Simulation summary

Task: estimate the DFT (r2SCAN) result for ordered Hg$_{0.5}$Cd$_{0.5}$Te (space group C2/m).
Answer: magnetic moment per atom 0.00 μB/atom

Task: estimate the DFT (r2SCAN) result for Zn$_{24}$Ga$_{24}$PO$_{24}$N$_{23}$ (space group Cm).
Answer: magnetic moment per atom 0.00 μB/atom

Q: What does r²SCAN+D4 give for ordered GeSe$_{0.25}$S$_{0.75}$ (space group P$\bar{1}$)?
A: The magnetic moment per atom is 0.00 μB/atom.

Task: estimate the DFT (r2SCAN) result for Y2C electride (space group R-3m).
Answer: magnetic moment per atom 0.09 μB/atom

Task: estimate the r²SCAN+rVV10 result for Cd$_{5}$OS$_{4}$ (space group I$\bar{4}$m2).
Answer: magnetic moment per atom 0.00 μB/atom

Task: estimate the r²SCAN+U result for CaNi$_{2}$Fe(PO$_{4}$)$_{3}$ (space group Imma).
Answer: magnetic moment per atom 0.00 μB/atom

Q: What does r²SCANh give for triclinic Pt7S8Sn8Tc (space group P1, #1)?
A: The magnetic moment per atom is 0.00 μB/atom.

Q: What does DFT (r2SCAN) give for MoRhSi (space group Pnma) (remark: the magnetic order is undecided)?
A: The magnetic moment per atom is 0.00 μB/atom.

Q: What does r²SCAN+rVV10 give for testibiopalladite (PdSbTe)?
A: The magnetic moment per atom is 0.00 μB/atom.

Task: estimate the r²SCAN+U+rVV10 result for Sr7Mn4O15 (space group P21/c).
Answer: magnetic moment per atom 0.00 μB/atom

Q: What does DFT (r2SCAN) give for Magnéli phase Ti$_{9}$O$_{17}$ (remark: the magnetic order is undecided)?
A: The magnetic moment per atom is 0.04 μB/atom.

Task: estimate the hybrid DFT (HSE06) result for NaBi$_{4}$Cu$_{3}$W$_{8}$O$_{32}$ (space group P$\bar{1}$).
Answer: magnetic moment per atom 0.00 μB/atom

Task: estimate the optB86b-vdW result for Sr2CuN2 (space group I4/mmm) (remark: the magnetic order is undecided).
Answer: magnetic moment per atom 0.00 μB/atom

Q: What does r²SCANh give for AgCuHgSnSe$_{4}$ (space group I$\bar{4}$)?
A: The magnetic moment per atom is 0.00 μB/atom.

Q: What does DFT (r2SCAN) give for ScCo$_{6}$As$_{4}$ (space group P$\bar{6}$m2)?
A: The magnetic moment per atom is 0.00 μB/atom.

Task: estimate the DFT-PBEsol result for Ti$_{3}$O$_{4}$ (space group I4/mmm).
Answer: magnetic moment per atom 0.00 μB/atom

Task: estimate the r²SCAN+U result for CaCu$_{2}$O$_{4}$ (space group I4$_{1}$/a).
Answer: magnetic moment per atom 0.00 μB/atom

Task: estimate the DFT (r2SCAN) result for ScHf$_{4}$NbSi$_{4}$ (space group Pm).
Answer: magnetic moment per atom 0.00 μB/atom

Q: What does r²SCAN+rVV10 give for In$_{31}$RuTe$_{16}$S$_{32}$ (space group Cm) (remark: the magnetic order is undecided)?
A: The magnetic moment per atom is 0.01 μB/atom.

Q: What does DFT (r2SCAN) give for YZr$_{3}$O (space group Pm$\bar{3}$m)?
A: The magnetic moment per atom is 0.00 μB/atom.

Task: estimate the DFT (r2SCAN) result for La$_{3}$ScO$_{6}$ (space group P2$_{1}$/c).
Answer: magnetic moment per atom 0.00 μB/atom

Q: What does DFT (r2SCAN) give for SrPt$_{3}$Ge (space group P4/nmm)?
A: The magnetic moment per atom is 0.00 μB/atom.

In the lab, Tb2Pd2In (P4/mbm) shows a saturation moment per atom of 3.82 μB (in a saturating field, 2 K, magnetisation up to 14 T along the easy c axis).
Q: What does DFT (r2SCAN) give for Tb$_{2}$Pd$_{2}$In (space group P4/mbm) (remark: 4f moments left out)?
A: The magnetic moment per atom is 0.00 μB/atom.

Q: What does r²SCAN+rVV10 give for Pb$_{6}$O(BO$_{3}$)$_{3}$Br (space group Pbcm)?
A: The magnetic moment per atom is 0.00 μB/atom.

Q: What does HSEsol give for TiAl31Bi16Sb16 (space group C2) (remark: the magnetic order is undecided)?
A: The magnetic moment per atom is 0.02 μB/atom.

Q: What does DFT (r2SCAN) give for PtGeAs (space group P2/m)?
A: The magnetic moment per atom is 0.00 μB/atom.

Q: What does DFT (r2SCAN) give for VCoSn$_{4}$ (space group I422)?
A: The magnetic moment per atom is 0.00 μB/atom.

Task: estimate the DFT (r2SCAN) result for Bi$_{15}$AlZr$_{16}$O$_{56}$ (space group R$\bar{3}$m).
Answer: magnetic moment per atom 0.00 μB/atom

Task: estimate the r²SCAN+U result for NiFeV4O12 (space group C2) (remark: the magnetic order is undecided).
Answer: magnetic moment per atom 0.33 μB/atom

Task: estimate the DFT (r2SCAN) result for Ti$_{5}$Al$_{2}$C$_{3}$ (space group R$\bar{3}$m).
Answer: magnetic moment per atom 0.00 μB/atom

Q: What does DFT-PBEsol give for Zr$_{3}$GeO$_{8}$ (space group I$\bar{4}$2m)?
A: The magnetic moment per atom is 0.00 μB/atom.

Task: estimate the hybrid DFT (HSE06) result for Ba$_{3}$La$_{4}$O$_{9}$ (space group R3).
Answer: magnetic moment per atom 0.00 μB/atom